DFT results

DFT (PBE) predicts that perovskite gadolinium scandium oxide ((001) in-plane biaxial strain of +3%, no out-of-plane cell relaxation) has a max. atomic spin moment ms of 6.779 μB, an energy relative to the unstrained structure of 23.82 meV per atom and an average in-plane stress (σxx + σyy)/2 (tensile > 0) of 9.685 GPa. r2SCAN meta-GGA gives alpha-NaVO₂ ((001) in-plane biaxial strain of +3%) (remark: not the ground state) a max. atomic spin moment ms of 1.858 μB. In the lab, unstrained NaVO2 (C2/m) shows an ordered moment of 0.98 μB (powder, for V). DFT (PBEsol) predicts that corundum V2O3 in R-3c (-1.2% uniaxial strain along [0001]) has a max. atomic spin moment ms of 0.796 μB, an energy relative to the unstrained structure of 1.179 meV per atom and an axial stress under uniaxial loading (tensile positive) of -3.197 GPa. In the lab, unstrained V2O3 (R-3c) shows an ordered moment of 1.2 μB (for V). PBE+U predicts that Sc2Cr2O7 in I41/amd has a max. atomic spin moment ms of 2.070 μB. rSCAN predicts that K₂NaMoF₆ in No. 225 has a max. atomic spin moment ms of 2.568 μB. HSE06 hybrid DFT gives CrVS₄ in No. 74 (under an applied pressure of 2 GPa) a max. atomic spin moment ms of 2.658 μB. r2SCAN meta-GGA predicts that RbFeTe₂ in No. 15 has a max. atomic spin moment ms of 3.316 μB. PBE+U gives Cu₂MgWO₆ in No. 146 a max. atomic spin moment ms of 0.649 μB. r2SCAN meta-GGA gives a sheet of Mn2AsPS6 (+6% biaxial strain in its plane) a max. atomic spin moment ms of 4.125 μB, an energy relative to the unstrained structure of 57.00 meV per atom and a mean in-plane 2D stress (positive = tensile) of 4.076 N/m. DFT (PBEsol) gives LiVF₄ in No. 109 ((100) in-plane biaxial strain of +1.2%) a max. atomic spin moment ms of 1.491 μB, an energy relative to the unstrained structure of 1.261 meV per atom and an average in-plane stress (σxx + σyy)/2 (tensile > 0) of 1.633 GPa. r2SCAN meta-GGA gives Li3V2FeO6 in P-1 a max. atomic spin moment ms of 4.050 μB. DFT (PBE) predicts that PbNdZnTaO₆ in No. 216 (under an applied pressure of 5 GPa) has a max. atomic spin moment ms of 2.974 μB.